DFT results

Compound & Symmetry & Case & Functional & Calculated minimum direct band gap [eV] & expt. \\
\hline
CuBaGaF$_6$ & P312, no. 149 & - & DFT-PBE & 0.533 & - \\
ScAlIn$_2$O$_6$ & R3, no. 146 & - & DFT-PBE & 2.655 & - \\
CdFe2O4 & I41/amd & - & DFT-r2SCAN & 0.889 & CdFe2O4 (alloy, Fd-3m): smallest direct gap = 2.1 eV (film, 130 nm, optical absorption) \\
wurtzite MgO & P6$_3$mc, no. 186 & +4.5% [11$\bar{2}$0]/[1$\bar{1}$00] shear strain & PW91 & 3.518 & unstrained MgO (rock-salt, Fm-3m): band gap = 8.0 eV (approximate value) \\
ordered Sc$_{0.5}$In$_{0.5}$N & R$\bar{3}$m, no. 166 & +3% [1$\bar{1}$00] uniaxial strain & HSE06+D3(BJ) & 3.182 & - \\
TiO$_2$ & P4$_2$/mnm, no. 136 & in the GeO$_2$ lattice & DFT-HSE06 & 3.418 & unstrained TiO2 (rutile, P42/mnm): smallest direct gap = 3.2 eV \\
Sc$_2$InN$_3$ & Immm, no. 71 & - & DFT-HSE06 & 2.889 & - \\
ordered Cs$_{0.5}$K$_{0.5}$YCdN$_2$ & I$\bar{4}$2m, no. 121 & +1.6% (001) biaxial strain, out-of-plane dimension fixed & DFT-PBEsol & 1.020 & - \\
GeSi$_2$O$_6$ & C2, no. 5 & - & r²SCAN0 & 8.079 & - \\
w-AlN & - & -0.75% equibiaxial strain in (0001) & GLLB-SC & 6.644 & unstrained AlN (2H, P63mc): band gap = 6.2 eV (300 K) \\
AsTaF$_8$ & Cmmm, no. 65 & - & DFT-PBE & 2.828 & - \\
ordered Mg$_{0.25}$Zn$_{0.75}$O & P3m1, no. 156 & uniaxial [0001] strain of -3%, laterally clamped & PBE0@PBE & 3.848 & Mg0.25Zn0.75O (alloy, P63mc): band gap = 3.83 eV (film, optical absorption) \\